NaNi3O6 (Cm, No. 8); r2SCAN+U; volume 11.5 Å³/atom
NaFeF4 (Fdd2, No. 43); r2SCAN+U; maximum local moment m_max 4.00 μB; magnetization 0.00 T; ferromagnetic stabilization energy relative to the lowest competing magnetic order -40.6 meV per magnetic atom
ReO3 (Cmcm); PBE; volume 14.6 Å³/atom [experiment: ReO3 (Pm-3m): volume 13.02 Å³/atom (diffraction)]
MnAuSn (F-43m, No. 216); PBE; volume 21.6 Å³/atom
LaPt2Ge (P63/mmc); r2SCAN+rVV10; crystal density 12.12 g cm⁻³; decomposition energy ΔEd (compound minus competing phases) 140 meV per atom; E_coh 6.08 eV atom⁻¹; Fermi-level density of states 0.45 per eV per atom
Zr5Sb3P (P6_3/mcm, No. 193); r2SCAN; calculated VBM–CBM gap 0.00 eV
SrPt (Cmcm, No. 63); PBE; net spin moment 0.00 Bohr magnetons per atom
TlV2O5 (P4/n, No. 85); r2SCAN; maximum local moment m_max 0.60 μB; magnetization 0.00 T; ferromagnetic stabilization energy relative to the lowest competing magnetic order -10 meV per magnetic atom
RbCd(CO3)F (P-6c2, No. 188), gap: HSE06, wavelength: 589, thickness: 500; an independent-particle absorption spectrum (r2SCAN, shifted to HSE06's gap); V-number 58.3
Sr2CmTaO6 (R3, No. 146); TASK; calculated offset of the lowest direct gap above the band gap from the TASK meta-GGA 0.00 eV
Li4Sn (R-3m, No. 166); r2SCAN; crystal density 2.71 g cm⁻³; decomposition energy ΔEd (compound minus competing phases) 16 meV per atom; E_coh 2.30 eV atom⁻¹; Fermi-level density of states 0.19 per eV per atom
Mg3Cl5F (P31m, No. 157); HSE06; calculated direct gap Eg^dir 6.86 eV
Ag3SbS3 (R3, No. 146); HSE06; calculated direct gap Eg^dir 2.31 eV
CuNi2O2(BO3) (P2/m); r2SCAN; crystal density 5.52 g cm⁻³; decomposition energy ΔEd (compound minus competing phases) 22 meV per atom; E_coh 5.19 eV atom⁻¹; Fermi-level density of states 0.15 per eV per atom
Cs2SiF6 (Fm-3m, No. 225); r2SCAN+rVV10; E_f -3.47 eV atom⁻¹ [experiment: formation enthalpy -2801 kJ/mol (298 K)]
Pt5S2Br6 (Immm); r2SCAN+rVV10; crystal density 8.19 g cm⁻³; decomposition energy ΔEd (compound minus competing phases) 49 meV per atom; E_coh 3.84 eV atom⁻¹